First-principles data

We ran r2SCAN on Ba<sub>7</sub>SrW<sub>16</sub>O<sub>48</sub>(TeO<sub>3</sub>)<sub>8</sub> in Cm and found that its formation energy is -2.29 eV per atom.
We ran r2SCAN on TiIn in P4/mmm and found that its formation energy is -0.26 eV per atom.
We ran r2SCAN on Sc<sub>2</sub>NbCrC<sub>3</sub> in C2/m and found that its formation energy is -0.51 eV per atom.
When Na2Al2Si3O10·3H2O in Cc is calculated with r2SCAN, the formation energy is -2.30 eV per atom.
We ran r2SCAN on HfTi<sub>2</sub>N<sub>3</sub> in P-3m1 and found that its formation energy is -1.90 eV per atom.
We ran r2SCAN on La4Cu3Si in Pm and found that its formation energy is -0.30 eV per atom.
When calcium metagermanate in C2/c is calculated with HSE06, the formation energy is -2.36 eV per atom. When CaGeO3 (P-1) is measured, the formation enthalpy is -1280 kJ/mol (298 K, thermochemical tables).
When PaSbO<sub>5</sub> in C2/c is calculated with r2SCAN, the formation energy is -2.70 eV per atom.
When AlGeP in P3m1 is calculated with r²SCAN+rVV10, the formation energy is -0.42 eV per atom.
When Ga<sub>36</sub>TeSe<sub>35</sub> in P3m1 is calculated with HSE06+D3, the formation energy is -0.66 eV per atom.
We ran r²SCAN+rVV10 on ZnGaAsS in R3m and found that its formation energy is -0.67 eV per atom.
When lanthanum(III) molybdate in C2/c is calculated with r2SCAN, the formation energy is -2.74 eV per atom. Measurements on La2Mo3O12 (C2/c) find a formation enthalpy of -4324 kJ/mol (monoclinic).
When Sc3Ge4 in Cmcm is calculated with r2SCAN, the formation energy is -0.74 eV per atom.
We ran r2SCAN on Na<sub>15</sub>CuPt<sub>8</sub>H<sub>16</sub>F<sub>64</sub> in C2 and found that its formation energy is -2.07 eV per atom.
We ran r²SCAN+rVV10 on Cu3AsTe4 in Cm and found that its formation energy is 0.07 eV per atom.
When Ca3In2O6 in Pbam is calculated with r2SCAN, the formation energy is -2.56 eV per atom.
When rock-salt SnTe in Fm-3m (no spin) is calculated with r²SCAN+rVV10, the formation energy is -0.28 eV per atom. Measurements on SnTe (NaCl structure (B1), Fm-3m) find a formation enthalpy of -61.2 kJ/mol, or -0.317 eV/atom (298 K).
We ran r2SCAN on Y<sub>5</sub>Zn<sub>2</sub> in C2/c and found that its formation energy is -0.18 eV per atom.
When Li<sub>2</sub>MnI<sub>6</sub> in R-3 is calculated with r²SCAN+rVV10, the formation energy is -0.83 eV per atom.
We ran r2SCAN on titanium diselenide in Fd-3m and found that its formation energy is -1.28 eV per atom.
We ran HSE06+D3 on Bi<sub>10</sub>Se<sub>3</sub> in R-3m and found that its formation energy is -0.15 eV per atom.
We ran r2SCAN on YMgRhIn<sub>3</sub> in Pmma and found that its formation energy is -0.59 eV per atom.
When Ti<sub>3</sub>PbC<sub>2</sub> in P6<sub>3</sub>/mmc is calculated with r2SCAN, the formation energy is -0.81 eV per atom.
When Sr3SO6 in R-3 is calculated with r2SCAN, the formation energy is -2.34 eV per atom.